Simulation summary

Q: What does DFT-PBEsol give for MgIrZn2O6 (R3)?
A: The volume is 10 Å³ per atom.

Q: What does r2SCANh give for BaPbCl4 (P4/mmm)?
A: The volume is 31 Å³ per atom.

In the lab, NbTe2 (C2/m) shows a volume of 26.20 Å³/atom (diffraction).
Q: What does r2SCAN+D3(BJ) give for 2H-niobium ditelluride (P6_3/mmc)?
A: The volume is 27 Å³ per atom.

Q: What does PET-MAD-S 1.6 (machine-learned potential) give for GeSi3C3Sn (P3m1) (uniaxial strain ∥ [0001]: -1%)?
A: The volume is 14 Å³ per atom.

Q: What does DFT (LDA) give for MnCoHfSi2 (I-4m2)?
A: The volume is 13 Å³ per atom.

Task: estimate the DFT-PBEsol result for Y2CoIr2Au (C2/m).
Answer: volume 17 Å³ per atom

Q: What does DFT-PBEsol give for Ca3Au2Hg2Sb4 (P-3m1)?
A: The volume is 26 Å³ per atom.

Task: estimate the PET-OMat-S (machine-learned potential) result for MnFe4Pd2Ni (P4/mmm) (uniaxial strain ∥ [100]: +2.4%).
Answer: volume 13 Å³ per atom

Task: estimate the PET-OMat-S (machine-learned potential) result for Nb15V (Cmmm).
Answer: volume 18 Å³ per atom

Task: estimate the hybrid DFT (HSE06) result for CaMgPb2P4 (I-4).
Answer: volume 28 Å³ per atom

Task: estimate the MACE-MPA-0 (machine-learned potential) result for USn (R-3m) (uniaxial strain ∥ [0001]: +0.8%).
Answer: volume 24 Å³ per atom

Q: What does Stillinger-Weber (force field) give for Hg4Zn4SeSTe6 (P1) (+1.2% biaxial strain in the (001) plane)?
A: The volume is 29 Å³ per atom.